{"formula": "rhombohedral Li4 S8 Zr3", "sg": "R-3m", "xc": "hybrid DFT (HSE06)", "calculated smallest direct band-gap energy Eg,dir [eV]": 1.55, "calculated band gap in the presence of spin-orbit coupling [eV]": 1.40}
{"formula": "Lu2Se3", "sg": "Fddd", "xc": "hybrid DFT (HSE06)", "calculated smallest direct band-gap energy Eg,dir [eV]": 2.09, "calculated band gap in the presence of spin-orbit coupling [eV]": 1.89}
{"formula": "low-temperature argyrodite Cu8GeS6", "xc": "hybrid DFT (HSE06)", "calculated smallest direct band-gap energy Eg,dir [eV]": 1.87}
{"formula": "triclinic Bi2 Cs2 O5", "sg": "P1", "xc": "hybrid DFT (HSE06)", "calculated smallest direct band-gap energy Eg,dir [eV]": 3.44, "calculated band gap in the presence of spin-orbit coupling [eV]": 3.16}
{"formula": "monoclinic Ag1 Cd2 Ga1 Se4", "sg": "Cm", "xc": "hybrid DFT (HSE06)", "calculated smallest direct band-gap energy Eg,dir [eV]": 0.67, "calculated band gap in the presence of spin-orbit coupling [eV]": 0.64, "observed": "Ag1 Cd2 Ga1 Se4 (phase not stated): band gap = 1.7 eV (293 K, approximate value); Ag1 Cd2 Ga1 Se4 (Pmn21): band gap = 1.7 eV (293 K, optical absorption edge)"}
{"formula": "rhombohedral Be1 S4 Zn3", "sg": "R3m", "xc": "r2SCAN+rVV10", "calculated smallest direct band-gap energy Eg,dir [eV]": 3.17}
{"formula": "tetragonal K3 O8 Ta1", "sg": "I-42m", "xc": "hybrid DFT (HSE06)", "calculated smallest direct band-gap energy Eg,dir [eV]": 5.55, "calculated band gap in the presence of spin-orbit coupling [eV]": 5.40, "D_calc [g/cc]": 3.78, "signed distance to the hull of all other phases (positive above) [meV per atom]": 117}
{"formula": "Mg4ZnO5", "sg": "C2/m", "xc": "hybrid DFT (HSE06)", "calculated smallest direct band-gap energy Eg,dir [eV]": 5.76}
{"formula": "SrGeSe2", "sg": "Pmc21", "xc": "hybrid DFT (HSE06)", "calculated smallest direct band-gap energy Eg,dir [eV]": 1.21, "calculated band gap in the presence of spin-orbit coupling [eV]": 1.09}
{"formula": "alpha-SrSiO3", "sg": "C2/c", "xc": "hybrid DFT (HSE06)", "calculated smallest direct band-gap energy Eg,dir [eV]": 6.48, "calculated band gap in the presence of spin-orbit coupling [eV]": 6.42}
{"formula": "monoclinic In1 S2 Sb1", "sg": "Pm", "xc": "r2SCAN+rVV10", "calculated smallest direct band-gap energy Eg,dir [eV]": 0.55}
{"formula": "monoclinic La1 P2 S6 Tl1", "sg": "P21/c", "xc": "HSEsol", "calculated smallest direct band-gap energy Eg,dir [eV]": 3.52, "calculated band gap in the presence of spin-orbit coupling [eV]": 3.42, "D_calc [g/cc]": 4.15, "signed distance to the hull of all other phases (positive above) [meV per atom]": -24}